cubic cadmium sulphide in F-43m, under uniaxial strain of +2% in the [110] direction, other dimensions fixed
functional: HSE06
calculated lowest direct band-gap energy E_dir: 1.817 eV
measured: unstrained CdS (zincblende, F-43m): band gap 2.4 eV (300 K, direct)

Ag2BaTe2 in I4/mmm
functional: HSE06
calculated lowest direct band-gap energy E_dir: 1.547 eV

Ba3O2S in P-3m1
functional: rSCAN
calculated lowest direct band-gap energy E_dir: 2.336 eV

lead metastannate (PbSnO3) in R-3, at a pressure of 9 GPa
functional: HSE06
calculated lowest direct band-gap energy E_dir: 3.807 eV
measured: PbSnO3 (Fd-3m) at ambient pressure: band gap 2.8 eV (powder, UV-vis diffuse reflectance)

KLi3S4Ti in P-43m
functional: DD-r2SCANH
calculated lowest direct band-gap energy E_dir: 5.497 eV

epsilon-indium(III) sulfide, ε_biax = -1% in the (11-20) plane
functional: HSE06
calculated lowest direct band-gap energy E_dir: 1.743 eV
elastic strain energy: 1.675 meV atom⁻¹
average in-plane normal stress (+ tensile, − compressive): -1.224 GPa
measured: unstrained In2S3 (β, I41/amd): smallest direct gap 2.03 eV (300 K, optical)

BGa3P4 in Pmm2
functional: HSE06
calculated lowest direct band-gap energy E_dir: 1.617 eV

ordered PbSe0.75S0.25 in Cm
functional: HSE06
calculated lowest direct band-gap energy E_dir: 1.597 eV

Pb5SSeTe3 in R3m
functional: r²SCAN
calculated lowest direct band-gap energy E_dir: 0.938 eV

HSe2Ta in R3m, at the lattice parameters of TaS2H
functional: DSH
calculated lowest direct band-gap energy E_dir: 2.861 eV

FrK2O4Ta in I-42m
functional: HSE06
calculated lowest direct band-gap energy E_dir: 4.961 eV

zirconium diselenide (ZrSe2) in Pbca
functional: HSE06
calculated lowest direct band-gap energy E_dir: 1.280 eV
measured: ZrSe2 (P-3m1): smallest direct gap 1.61 eV